We ran r²SCAN on LaPd5Sn3 in Cmcm, orthorhombic and found that its magnetic moment is 0.00 μ_B/atom.

We ran r²SCAN on Cu in dilute solid solution in HfTiC2 in R-3m, rhombohedral and found that its enthalpy of dissolution per Cu atom is 1.86 eV, its E_sol(Cu) at the solubility limit is 1.86 eV, its Cu-induced volume change per dopant atom is 9.6 Å³ and its ΔH_sol(saturation) − ΔH_sol(elemental reference) is 0.00 eV.

When Ca24Mg7CdO32 in Fmmm, orthorhombic is calculated with r²SCAN0, the average volume per atom is 12.7 Å^3/atom.

When Ta54F in P-4m2, tetragonal (non-spin-polarized) is calculated with r²SCAN, the crystal density is 16.48 g/cm^3, the cohesive energy of the solid is 7.85 eV atom⁻¹ and the DOS at the Fermi level is 1.143 per eV per atom.

We ran harmonic phonons (r²SCAN+U, with PBEsol+U's Born charges) on perovskite dysprosium ferrite and found that its lowest ω_opt(Γ) (r2SCAN+U, < 0 if imaginary) is 80 cm⁻¹, its highest Γ-point phonon frequency without LO-TO splitting (r2SCAN+U) is 654 cm⁻¹, its lowest phonon frequency at cell-doubling wave vectors (r2SCAN+U, negative if imaginary) is 67 cm⁻¹, its wavenumber of the largest imaginary mode at the r²SCAN+U level (written as negative, 0 if absent) is 0 cm⁻¹, its highest lattice vibrational frequency from r2SCAN with a Hubbard U correction is 655 cm⁻¹ and its ⟨ωph⟩ (r2SCAN+U) is 330 cm⁻¹. In experiments on it, the highest zone-centre phonon is 639 cm⁻¹ (orthorhombic perovskite, Pnma setting, Raman measurement quoted from earlier work).

We ran r²SCAN+rVV10 on CsTeSe3 in P21/c, monoclinic and found that its average volume per atom is 33.6 Å^3/atom.

We ran r²SCAN on Ba3Sr3Sb2N2 in P63/mmc, hexagonal and found that its magnetic moment is 0.00 μ_B/atom.

We ran r²SCAN on the Mn2Pd3 (111) surface in Cmmm, orthorhombic and found that its surface energy σ is 1.78 J/m2.

When YBi17Sc6O36 in P1, triclinic is calculated with r²SCANh, the calculated fundamental gap including spin–orbit effects is 3.26 eV, the crystal density is 7.81 g/cm^3 and the decomposition energy (negative if stable) is 71 meV atom⁻¹.

We ran r²SCAN on Y3ZrO6 in P21/m, monoclinic and found that its K0 is 151 GPa.

When CdSnS in P21/m, monoclinic is calculated with r²SCAN+rVV10, harmonic, the frequency of the lowest-lying optic mode at the Brillouin-zone centre (r²SCAN, imaginary taken as negative) is 41 cm⁻¹, the largest vibrational wavenumber at the Brillouin-zone centre (r2SCAN, LO shift omitted) is 247 cm⁻¹, the lowest r2SCAN phonon frequency at zone-boundary points q = G/2 (negative if imaginary) is 12 cm⁻¹, the frequency of the leading phonon instability in r²SCAN (negative, 0 if no mode is unstable) is 0 cm⁻¹, the ω_max (r2SCAN) is 247 cm⁻¹ and the mode-averaged phonon frequency ω_avg from the r2SCAN meta-GGA is 113 cm⁻¹.

We ran PBEsol on CaHf15Si16 in Cm, monoclinic and found that its ΔEf is -0.85 eV atom⁻¹.

We ran r²SCAN on CdIn2SnN4 in I-42m, tetragonal and found that its average volume per atom is 15.6 Å^3/atom.

We ran r²SCAN on SrPd2In5 in Immm, orthorhombic and found that its K0 is 66 GPa.

When the ThNbGe (001) surface in I4/mmm, tetragonal is calculated with r²SCAN, the r2SCAN-calculated hydrogen adsorption energy ΔE_H is -0.692 eV.

When ZnBe3Se4 in I-42m, tetragonal is calculated with r²SCAN+rVV10, the crystal density is 4.61 g/cm^3, the decomposition energy (negative if stable) is 13 meV atom⁻¹ and the cohesive energy of the solid is 3.91 eV atom⁻¹.